Simulation summary

PBE+D3(BJ) run on MgSnN2 (R3m), (11-20) surface, 5.1 Å film (remark: doubtful: it includes the strain energy of another functional's geometry) finished: surface formation energy = 1.67 J m⁻²
r²SCAN run on (0001) beta-Ge3N4 surface, 7.8 Å film finished: IP = 6.19 eV
vdW-DF-cx run on TaNb2CN2 (Immm), (010) surface, 8.8 Å film finished: N(E) within ~0.2 eV of EF = 0.473 states/eV per atom
PBE run on TaWN2 (Imm2), neutral antisite Ta on the W sublattice, 32-atom cell finished: mean radial displacement of the defect's first coordination shell (positive outward) = 0.006 Å, maximum displacement of a host atom from its unrelaxed position = 0.011 Å
PET-OMat-S (machine-learned potential) run on TiS2 (I-42d) finished: ΔHf = -1.06 eV atom⁻¹; vs measured: TiS2 (hexagonal, P-3m1): formation enthalpy -407.1 kJ/mol (298 K)
RPBE run on MgZnAl4O8 (F-43m) finished: CBM effective mass = 0.36 m_e
PW91 run on SnGeSi2O8 (P1) (remark: doubtful: it includes the strain energy of another functional's geometry) finished: formation energy referenced to the P21 phases of SnSiO4 and GeSiO4 = -1.439 meV per atom
PBE run on (010) TiMo surface (Cmmm), 7.0 Å film finished: average nearest-neighbor distance ⟨dNN⟩ = 2.677 Å, slab thickness between the outermost nuclei = 4.668 Å, minimum nearest-neighbour distance = 2.674 Å
rigid-ion Morse (force field) run on orthorhombic tridymite (SiO2) (C2221) finished: cell volume per atom = 15.2 A^3/atom; vs measured: volume 15.08 Å³/atom (diffraction)
TPSS run on (110) NaI surface (Fm-3m), 11.3 Å film finished: IP = 5.64 eV; vs measured: NaI (Fm-3m): ionisation energy 7.3 eV (photoemission threshold)
PBEsol run on (110) zinc-blende SnGe surface, 8.6 Å film, hydrogen-capped finished: computed bandgap = 0.68 eV
HSE06 run on CdHgSSe (P3m1), (11-20) surface, 4.2 Å film finished: computed smallest valence-to-conduction band gap at the same k-point = 2.767 eV
PBE0@PBE run on InTe (R3m), 2D form, 3 layers (remark: doubtful) finished: electron affinity χ = 3.69 eV
r²SCAN run on Fe2P-type Pt2Ge (P-62m), (10-10) surface, 5.9 Å film finished: vacuum work function = 5.08 eV
HSE06@PBE run on (100) Cd3SeTe2 surface (Imm2), 6.8 Å film finished: computed bandgap = 2.24 eV
PBE run on LuNiP (F-43m) finished: computed maximum bandgap in the neighbourhood of the Fermi energy = 0.551 eV, computed HOMO-LUMO gap = 0.551 eV
r²SCAN run on GaAlAsSb (Cm) finished: CBM effective mass = 0.07 m_e
rev-vdW-DF2 run on GeSb2Te4 (R3m) finished: cell volume per atom = 32.1 A^3/atom
SevenNet-0 (machine-learned potential) run on Ba2TiRuO6 (P4/mmm) finished: G_Hill = 74.94 GPa, aggregate Young's modulus Y (VRH) = 192.7 GPa, elastic stiffness constant C11 = 225.2 GPa, elastic stiffness constant C12 = 106.9 GPa, elastic stiffness constant C13 = 110.5 GPa, elastic stiffness constant C33 = 244.4 GPa
LDA run on GaSBr (Pmmn) (remark: doubtful) finished: directionally averaged hole effective mass (harmonic mean) = 0.646 m_e
HSEsol run on K2PdBr4 (P4/mmm), Se substitutional on Br, 1 in 16 finished: computed HOMO-LUMO gap = 1.257 eV, total spin magnetic moment of the cell = 1 μ_B, largest atomic spin magnetic moment = 0.386 μ_B
PBE run on Re2Cr (P-3m1), (0001) surface, 13.1 Å film (remark: doubtful) finished: N(E) within ~0.2 eV of EF = 1.049 states/eV per atom
PBE run on Ba4BiSb (I4mm) finished: cell volume per atom = 45.4 A^3/atom
PBEsol run on CaNi2P2 (I4/mmm), neutral Ni monovacancy, 25-atom cell, from the pure elements finished: E_form = 1.16 eV